Compound  Symmetry  System  Theory  Remark  Result  observed
tetragonal GdAu2Si2  P4/nmm  -  DFT-PBEsol  -  magnetic moment per atom 1.39 μB per atom  -
Co7Al2  P-3m1  -  BEEF-vdW  -  density of electronic states g(E) within roughly 0.2 eV on either side of the Fermi level 1.217 states/eV per atom; near-EF spin polarization -73.13 %; maximum local spin moment 1.662 μ_B  -
tetragonal Hf3Mn2Pd  P4/mmm  +2% biaxial strain in (110), no Poisson relaxation  DFT-r2SCAN  -  ⟨dNN⟩ 2.729 Å; minimum first-shell coordination distance d_min of Hf 2.672 Å; distance from hafnium to the furthest atom in its first coordination sphere 3.221 Å  -
1T-SiTe2  -  -  r2SCAN+D4  -  density of electronic states g(E) within roughly 0.2 eV on either side of the Fermi level 0.421 states/eV per atom; Fermi velocity averaged over the Fermi surface 4.993 10⁵ m/s  -
monoclinic Sr4GeSeBr2  P2/m  -  WC  -  R(589 nm) 28.13 %; refractive index at 589 nm 2.697; optical constant k at λ = 589 nm 1.159; refractive index at 193 nm 1.934; optical constant k at λ = 193 nm 1.328  -
trigonal Mo2Re2S7Se  P3m1  -  optB88-vdW  -  density of electronic states g(E) within roughly 0.4 eV on either side of the Fermi level 0.517 states/eV per atom  -
rhombohedral Bi2LaInO6  R3  -  DFT-HSE06  -  crystal density 7.891 g/cm^3; ⟨dNN⟩ 2.193 Å; unit cell dimension a 6.081 Å; lattice parameter c 15.13 Å; mean In-site bond distance (CN = 6) 2.219 Å  -
orthorhombic LaBiIn2O6  Pmn2_1  -  DD-PBE0  -  calculated smallest direct gap 4.185 eV; median photon energy of the optical transitions 8.024 eV  -
hexagonal Zr3Ru3GeSi2  P-62m  -  r2SCAN+SOC  doubtful: it includes the strain energy of another functional's geometry  heat of formation -0.91 eV per atom  -
tetragonal Ba2Au4CuGe3  P-4m2  -  DFT-r2SCAN  -  unit cell dimension a 4.620 Å; lattice parameter c 10.43 Å; crystal density 10.03 g/cm^3; ⟨dNN⟩ 2.800 Å  -
rhombohedral Co4P4Se3S  R3  -  DFT-r2SCAN  doubtful: two programs disagree under PBEsol  average electron effective mass 3.77 m₀  -
tetragonal CrCu4  I4/m  -  MACE-MPA-0 (machine-learned potential)  without LO-TO splitting  highest-frequency Γ mode without LO–TO splitting 223 cm-1  -
infinite-layer GdNiO2  -  pressurized to 8 GPa  DFT-HSE06  -  calculated E_gap 0.00 eV  -
hexagonal RbNaSc2S4  P-6m2  -  TM  -  volume per atom 21.9 Å³ per atom  -
monoclinic MgBePbGeAs4  C2  -  DFT-PBEsol  -  volume per atom 23.9 Å³ per atom  -
CdS  P42/mnm  -  Stillinger-Weber (force field)  -  GH 32.50 GPa; VRH-averaged elastic modulus E 83.37 GPa; C11 93.26 GPa; C12 55.53 GPa; C13 39.31 GPa; C33 121.0 GPa  CdS (hexagonal, P63mc): shear modulus = 15 GPa (293 K, polycrystal average from single-crystal data), Young's modulus = 42 GPa (polycrystal, 293 K)
rock-salt VN  Fm-3m  -  DFT-r2SCAN  -  density of electronic states g(E) within roughly 0.2 eV on either side of the Fermi level 0.809 states/eV per atom; Fermi velocity averaged over the Fermi surface 4.452 10⁵ m/s  -
Sc2Sb2STe5  -  two-dimensional structure  DFT (LDA)  -  calculated E_gap 0.83 eV  -
orthorhombic Y3TaO7  Cmcm  -3% biaxial strain parallel to (010)  DFT-HSE06  -  calculated smallest direct gap 4.928 eV  -
monoclinic MgCu2SiSSe3  Cm  +0.8% biaxial strain parallel to (001)  MS2  -  average electron effective mass 0.18 m₀  -
BaAgAl2  R-3m  on the lattice of BaAgZn2  r2SCAN+SOC  -  density of electronic states g(E) within roughly 0.2 eV on either side of the Fermi level 0.787 states/eV per atom; Fermi velocity averaged over the Fermi surface 3.894 10⁵ m/s  -
Ba3As2P  P-62m  -  SCAN  doubtful: it includes the strain energy of another functional's geometry  heat of formation -1.25 eV per atom  -
triclinic InGaV2O8  P-1  -  M05-2X  -  calculated smallest direct gap 6.714 eV  -
orthorhombic TiNbMo14  Cmmm  ε_[001] = -1.5%, uniaxial  DFT-r2SCAN  -  distance from titanium to the furthest atom in its first coordination sphere 2.757 Å; average transverse strain 0.489 %  -
CeAg3Sb2  P-3m1  -  rMS-RPBEl  -  heat of formation -0.39 eV per atom  -
orthorhombic CoNi4Cu3  Cmmm  at the lattice parameters of CoNi4Ag3  DFT-PBEsol  -  density of electronic states g(E) within roughly 0.2 eV on either side of the Fermi level 1.269 states/eV per atom; near-EF spin polarization -71.88 %; maximum local spin moment 1.949 μ_B  -
CO2  Pnma  at 4 GPa  HSE06+D3  without LO-TO splitting  highest-frequency Γ mode without LO–TO splitting 2501 cm-1  CO2 (alpha-CO2 (cubic), Pa-3): highest zone-centre phonon = 2344 cm⁻¹ (film, 65 K, infrared transmission spectroscopy)
triclinic C17H15NO4  P1  +2% biaxial strain parallel to (001)  rVV10  -  strain perpendicular to the (001) plane -2.743 %  -
SnHg3Se4  I-42m  +2% uniaxial strain along [100]  DFT-HSE06  -  calculated E_gap 0.74 eV  -
monoclinic Rh8AgAu  P2/m  -  PET-OMat-S (machine-learned potential)  without LO-TO splitting  highest-frequency Γ mode without LO–TO splitting 231 cm-1  -
hexagonal Mo2In2C  P6_3/mmc  -1% biaxial strain parallel to (0001)  MACE-MPA-0 (machine-learned potential)  -  strain energy Es 2.443 meV atom⁻¹; mean in-plane stress (negative in compression) -2.399 GPa  -
monoclinic Mo2Cr2C3  C2/m  -  SevenNet-l3i5 (machine-learned potential)  without LO-TO splitting  highest-frequency Γ mode without LO–TO splitting 710 cm-1  -